First-principles data

## RuFeTe4 (space group No. 10), +1% uniaxial strain along [010]
DFT (LDA) results
a: 5.177 Å
unit-cell edge length b: 3.934 Å
length of lattice vector c: 6.230 Å
crystallographic density Dx: 8.735 g/cm3
mean distance to the closest neighbouring atom: 2.527 Å
d_min(Fe–first shell): 2.495 Å

## HfZrTi2NbN5 (space group No. 44)
DFT-r2SCAN results
a: 3.121 Å
unit-cell edge length b: 4.422 Å
length of lattice vector c: 15.58 Å
crystallographic density Dx: 8.161 g/cm3
mean distance to the closest neighbouring atom: 2.178 Å
d_min(Hf–first shell): 2.171 Å

## HfWO5 (space group No. 31), -0.5% uniaxial strain along [001]
DFT-r2SCAN results
a: 3.844 Å
unit-cell edge length b: 3.930 Å
length of lattice vector c: 13.14 Å
crystallographic density Dx: 7.401 g/cm3
mean distance to the closest neighbouring atom: 1.887 Å
d_min(W–first shell): 1.764 Å

## NiCuAl2 (space group P4mm)
DFT-PBE results
a: 3.184 Å
length of lattice vector c: 5.202 Å
crystallographic density Dx: 5.550 g/cm3
mean distance to the closest neighbouring atom: 2.483 Å

## ordered Ge0.25Si0.75 (space group No. 115), -3% biaxial strain in the (001) plane
DFT-PBEsol results
a: 3.772 Å
length of lattice vector c: 5.624 Å
crystallographic density Dx: 3.256 g/cm3
mean distance to the closest neighbouring atom: 2.343 Å
d_min(Si–first shell): 2.334 Å
largest Si–ligand distance in the first coordination shell: 2.371 Å

## TbV2Ir3 (space group No. 74)
DFT-PBE results
a: 7.679 Å
unit-cell edge length b: 9.508 Å
length of lattice vector c: 5.617 Å

## Cs2SnSe3 (space group No. 12)
DFT-r2SCAN results
a: 14.89 Å
unit-cell edge length b: 7.584 Å
length of lattice vector c: 10.68 Å
crystallographic density Dx: 4.169 g/cm3
mean distance to the closest neighbouring atom: 2.885 Å
β angle of the conventional unit cell: 124.8 °
experimental value: a = 14.634, b = 7.472 Å (crystal structure determination, on the paper's own axes)

## Na2ZnBr4 (space group No. 62)
DFT-r2SCAN results
a: 14.45 Å
unit-cell edge length b: 8.470 Å
length of lattice vector c: 6.739 Å
crystallographic density Dx: 3.471 g/cm3
mean distance to the closest neighbouring atom: 2.560 Å
d_min(Na–first shell): 2.920 Å
experimental value: a = 14.463, b = 8.53, c = 6.766 Å (diffraction, on the paper's own axes)